tetragonal TaW$_4$Ru$_3$ in P4/mmm | r2SCAN meta-GGA | electronic density of states near the Fermi level (within about 0.2 eV): 0.863 states/eV per atom
tetragonal GeTaNbO$_6$ in P4$_2$nm | PET-OMat-S (machine-learned potential) | V/N: 13 A^3/atom
tetragonal TaGa$_3$ in I4/mmm | rev-vdW-DF2 | electronic density of states near the Fermi level (within about 0.2 eV): 0.237 states/eV per atom | average electron speed at the Fermi level: 4.428 10⁵ m/s
Ir3NiSi4 in R3 | DFT (PBEsol) | density: 12.14 g/cm3 | mean nearest-neighbour distance: 2.419 Å | lattice constant a: 6.615 Å | lattice constant c: 8.097 Å | average distance from the Ir site to its 13 nearest neighbors: 2.694 Å
hexagonal AlGa$_3$B$_4$N$_4$P$_4$ in P$\bar{6}$m2, at the lattice parameters of AlGa$_3$B$_4$N$_4$As$_4$ | PBE+D3 | theoretical smallest valence-to-conduction band gap at the same k-point: 0.478 eV
YAlN2 in R-3m | DFT-LDA | incompressibility: 204 GPa
orthorhombic Ga$_2$In$_3$P$_3$As$_2$ in Imm2 | PET-MAD-S 1.6 (machine-learned potential) | incompressibility: 64 GPa
Ba3Ti2SnO9 in Amm2 | DFT (PBE) | first-shell Ti bond distance (max.): 2.127 Å
trigonal Ga$_3$AlAs$_2$Bi$_2$ in P3m1 | PET-MAD-S 1.6 (machine-learned potential) (remark: without LO-TO splitting) | highest phonon wavenumber at q = 0 (without LO–TO splitting): 312 cm-1
Ga$_6$TeSe$_2$S$_3$, 2D sheet, +1.6% uniaxial strain along the shortest lattice vector, other dimensions fixed | r²SCAN+D3(BJ) (remark: doubtful) | valence band maximum below the vacuum level: 6.2 eV
rhombohedral MgZnO$_2$ in R$\bar{3}$m, -1.2% (0001) biaxial strain | DFT (PBEsol) | lattice constant a: 2.971 Å | lattice constant c: 14.73 Å | density: 5.384 g/cm3 | mean nearest-neighbour distance: 2.099 Å | min. Zn–1NN distance: 2.131 Å | first-shell Zn bond distance (max.): 2.131 Å
tetragonal HfSnS$_4$ in P$\bar{4}$m2, at 1.5 GPa | DFT (PBEsol) | electronic density of states near the Fermi level (within about 0.2 eV): 0.105 states/eV per atom
cubic perovskite BaFeO$_3$, -0.5% (001) biaxial strain | DFT (PBEsol) | density: 6.840 g/cm3 | mean nearest-neighbour distance: 2.099 Å | min. Fe–1NN distance: 1.936 Å | first-shell Fe bond distance (max.): 1.953 Å | strain component in the direction normal to (001): 0.421 % [observed: unstrained BaFeO3 (perovskite type): density = 6.303 g/cm³ (X-ray cell volume)]
orthorhombic Hf$_3$SnO$_8$ in Pmm2, +2% [100] uniaxial strain | PET-OMAD-S (machine-learned potential) | strain energy E$_s$: 2.590 meV atom⁻¹ | tension-positive uniaxial stress: 3.733 GPa
antiperovskite Lu$_3$InN | CHGNet 0.3.0 (machine-learned potential) | V/N: 21 A^3/atom [observed: volume = 20.39 Å³/atom (diffraction)]
orthorhombic PbSnSSe in Pmm2, -2.25% (001) biaxial strain | optB86b-vdW | theoretical bandgap energy: 0.0 eV